Within PBE0@PBE, Al1 As1 B2 P2 [P3m1] is found to have a theoretical electronic band gap of 1.9 eV.

Within HSE06@PBE, LuTlPI [R3m] (-3.6% biaxial strain in the (0001) plane, other dimensions held) is found to have a theoretical electronic band gap of 2.2 eV.

Within vdW-DF, K1 La1 O6 Ti2 [P4/mmm] is found to have a theoretical electronic band gap of 2.0 eV.

Ga1 Lu1 Sn1 [Imma] was studied in DFT-PBE, where its theoretical electronic band gap equals 0.0 eV.

Within PBE+D3(BJ)-ATM, ordered Mg₀.₅Zn₀.₅O [P4̄m2] (at p = 15 GPa) is found to have a theoretical electronic band gap of 2.2 eV. Experimentally, Mg0.5Zn0.5O (alloy) has a band gap of 4.5 eV (film).

Within r²SCAN+D3(BJ)-ATM, AgGaSSe [P3m1] is found to have a theoretical electronic band gap of 0.0 eV. In experiments on AgGaSSe (alloy, I-42d), the band gap is 2.33 eV (nanostructure, UV-vis absorption edge extrapolation).

Within GW (G₀W₀@PBE), Ga3PAs2 [Cm] (Cm order) is found to have a theoretical electronic band gap of 1.6 eV.

Within DFT-PBEsol, N4 Ti1 Y3 [Pm3̄m] is found to have a theoretical electronic band gap of 0.0 eV.

Within HSEsol, willemite-II Si3N4 [I-43d] is found to have a theoretical electronic band gap of 5.4 eV. In the lab, Si3N4 (amorphous) shows a band gap of 5.0 eV (298 K).

Within PBE0, Hf1 O8 Sn3 [Pm] (uniaxially strained by -0.8% along [100]) is found to have a theoretical electronic band gap of 4.5 eV.

Within DFT (LDA), ordered W₀.₅Mo₀.₅S₂ [P6̄m2] is found to have a theoretical electronic band gap of 0.7 eV. When W0.5Mo0.5S2 (alloy, P63/mmc) is measured, the band gap is 1.4 eV (photoluminescence at ambient conditions).

Within PBE+D3(BJ), ordered In₀.₅Ga₀.₅Te [P3̄m1] (remark: doubtful: the gap is so narrow that the bands may be crossed or inverted) is found to have a theoretical electronic band gap of 0.1 eV.

Within PBE0, Br2Cl3F3 [Cm] is found to have a theoretical electronic band gap of 3.6 eV.

Within HSE06+D3(BJ)-ATM, 10H-zinc monosulfide is found to have a theoretical electronic band gap of 3.3 eV. Experimentally, ZnS (sphalerite, F-43m) has a band gap of 3.6 eV.

In1 N3 Sc2 [P3̄m1] was studied in HSEsol, where its theoretical electronic band gap equals 2.1 eV.

SbSI [Pnma] (started as Pnma) was studied in HSE06@PBE, where its theoretical electronic band gap equals 2.2 eV. As measured, it has a band gap of 1.9 eV (powder, room-temperature diffuse reflectance).

Within DFT-PBE, zirconium cobalt trihydride (ZrCoH₃) [Cmcm] is found to have a theoretical electronic band gap of 0.0 eV.

ordered Hf₀.₂₅Zr₀.₅Ti₀.₂₅S₂ [P3m1] was studied in TPSS, where its theoretical electronic band gap equals 0.5 eV.

Au2 Cd1 Ge1 Pt2 [P6̄m2] was studied in DFT-r2SCAN, where its theoretical electronic band gap equals 0.0 eV.

Ga3 In1 N3 Sb1 [P3m1] (biaxially strained by -1% in the (0001) plane) was studied in rev-vdW-DF2, where its theoretical electronic band gap equals 0.0 eV.

Ti2CN [P4/mmm] (+2% uniaxial strain along [100], other dimensions held) was studied in DFT-PBEsol, where its theoretical electronic band gap equals 0.0 eV.

Within HSE06@PBE, ordered BiSbSe₀.₅Te₂.₅ [Pm] is found to have a theoretical electronic band gap of 0.8 eV.

SnGe3 [P-6m2] was studied in AM05, where its theoretical electronic band gap equals 0.0 eV.

Within r²SCAN+rVV10, S6 Sn1 W2 [P3m1] is found to have a theoretical electronic band gap of 0.0 eV.